Ag3Sn (P63/mmc) | r2SCAN+rVV10 | calculated bandgap energy 0.00 eV [experiment: Ag3Sn (Pmmn): band gap 0 eV (a metal, no gap)]
D023 MgAg3 | r²SCAN | volume 17.4 Å³/atom [experiment: MgAg3 (Pm-3m): volume 17.34 Å³/atom (diffraction)]
NaTaSi2N4 (P6_3/mmc, #194) | r²SCAN | bulk modulus 163 GPa
Hf2Co2SnTe (P-4m2, #115) | r2SCAN+rVV10 | formation energy per atom -0.59 eV atom⁻¹
(NO)(BF4) (Pnma) | r2SCAN+rVV10 | net magnetic moment μ 0.00 μ_B/atom
gamma-ZrNiH3 | r²SCAN | ρ_calc 6.45 g/cc | energy relative to competing phases -99 meV per atom | cohesive energy (E_coh) 3.95 eV atom⁻¹ | density of states at the Fermi energy 0.25 per eV per atom
PdPtSe2 (Pmmm, #47) | r2SCAN+rVV10 | ρ_calc 8.89 g/cc | energy relative to competing phases 53 meV per atom | cohesive energy (E_coh) 4.32 eV atom⁻¹
PbBi4Mg2Ti3O15 (R3c, #161) | HSE06 | formation energy per atom -2.13 eV atom⁻¹
LiAlSi7As2 (C2/m, #12) | HSE06 | lattice thermal conductivity κa at 300 K (Boltzmann transport, HSE06 hybrid functional) 3.30 W/(m·K) | κph,b (300 K, HSE06 BTE) 19.52 W/(m·K) | c-axis lattice thermal conductivity at 300 K from the Boltzmann transport equation with HSE06 17.03 W/(m·K) | MFP below which phonons contribute 50% of κ_lat at 300 K (HSE06, BTE) 60.6 nm | HSE06-BTE average κ_lat at 300 K with no isotope scattering 13.50 W/(m·K) | relative contribution of four-phonon processes to the scattering of heat-carrying modes at 300 K, from the Boltzmann transport equation with HSE06 17.7 %
CdIn2HfN4 (I-42m, #121) | r²SCAN | formation energy per atom -0.48 eV atom⁻¹
Ca2FePdH6 (C2/m, #12) | r2SCAN's bands fitted to HSE06's (with spin-orbit coupling) | band gap Eg used in the calculation (HSE06 including spin–orbit interaction, overlap counted as negative) 1.71 eV
dithallium selenide (R-3m, #166), temperature: 300 | Boltzmann equation in PET-MAD, on a structure that the potential relaxed and DFT didn't | average phonon broadening relative to mode frequency at 300 K from the BTE with a machine-learning force field 5.90 %
ScPtZn (010) (Cmcm, #63) | r²SCAN | surface energy σ 1.44 J/m2
InGeSiP (Cc, #9) | r2SCAN+rVV10 | static dielectric constant 15.3
PdAl2Te4 (I4/m, #87) | HSE06+D3 | net magnetic moment μ 0.00 μ_B/atom
Cu2HgSiTe3Se (Cm, #8) | r2SCAN+rVV10 | shear modulus 24 GPa | Young's modulus 63 GPa
CrHfAsO6 (P-31c, #163) | r2SCAN+U | shear modulus 131 GPa | Young's modulus 331 GPa
La5PdSe4 (I4/mmm, #139) | r2SCAN+rVV10 | formation energy per atom -1.95 eV atom⁻¹
Zr4Tc (I4/m, #87), spin-orbit: if heavy | r2SCAN with the coupling to phonons | r2SCAN electronic specific heat coefficient γ, including any spin-orbit correction 19.37 mJ/(mol K²)
NaSiAsS (100) (Amm2, #38) | r2SCAN+rVV10 | ionization energy 3.83 eV
calcite-type FeBO3 (R-3c), temperature: 300 | Boltzmann equation in PET-OMat, on a structure that the potential relaxed and DFT didn't (remark: without scattering by spins) | bb component of the lattice thermal conductivity tensor at 300 K (BTE with MLIP force constants) 15.89 W/(m·K) | c-axis phonon thermal conductivity κph at T = 300 K (Boltzmann transport equation, MLFF) 16.67 W/(m·K)
TlTmTe2 (R-3m, #166), carriers: electrons | a thermal average over PBEsol's bands (fitted to HSE06's) | conduction-band conductivity mass m*σ based on HSE06 band energies 0.603 m_0
ZnIn2O2F4 (P4_2/mnm, #136) | r2SCAN+rVV10 | formation energy per atom -2.35 eV atom⁻¹
Ca2Sc4O7 (P-1, #2) | r²SCAN | width of the transparency window above the lowest plasmon 3.03 eV | width of the spectral range with hyperbolic behavior 0.00 eV | chroma in the L*a*b* color space 52 | CIE L* 42 | a* (+ red, − green) 33 | color coordinate b* 40
Ti2V4C5 (C2/m, #12) | phonons alone in r2SCAN, at 300 K | mean free path of conduction electrons at 300 K with the r2SCAN meta-GGA 10.9 nm
LiLa2O3 (Immm, #71) | PBEsol | shear modulus 70 GPa | Young's modulus 180 GPa
CaZr(BO3)2 (R-3) | HSE06 | calculated Eg^dir 6.29 eV
Eu2Ta4WMoS12 (Amm2, #38), temperature: 300 | Boltzmann equation in r2SCAN (remark: without scattering by spins) | orientation-averaged phonon thermal conductivity at 300 K from r²SCAN Boltzmann transport calculations 8.47 W/(m·K) | lattice thermal conductivity along the least conductive direction at 300 K (r2SCAN) 2.34 W/(m·K) | lattice thermal conductivity anisotropy κ_max/κ_min at 300 K (r2SCAN) 5.1
phosphorus(III) fluoride (Pnma, #62) | BSE on r2SCAN | X-ray linear dichroism (XLD) at the phosphorus K edge 1.52 Mb | Bethe-Salpeter exciton binding energy Eb of the first P 1s absorption peak 6.9 eV
MgGe3Te4 (R3m), temperature: 600, bands: hse06, carriers: holes, doping: 19 | strained cells' levels (r2SCAN, without spin-orbit coupling) | DP constant for holes 2.1 eV
iron orthovanadate (I4_1md, #109) | r2SCAN+U | ρ_calc 4.69 g/cc [experiment: FeVO4 (phase not stated): density 3.65 g/cm³ (crystalline phase)]
ZnBe2Te3 (P6_3mc, #186) | r²SCAN | smallest principal effective mass of holes 0.53 m_0 | mh* along the heaviest direction 1.46 m_0 | m*_DOS,h 1.15 m_0 | energy separation to the next band at the valence band maximum 0.00 eV | minimum energy spacing between the highest and second-highest valence bands near the band edge 0.00 eV | magnitude of the exchange splitting of the valence band edge 0.00 eV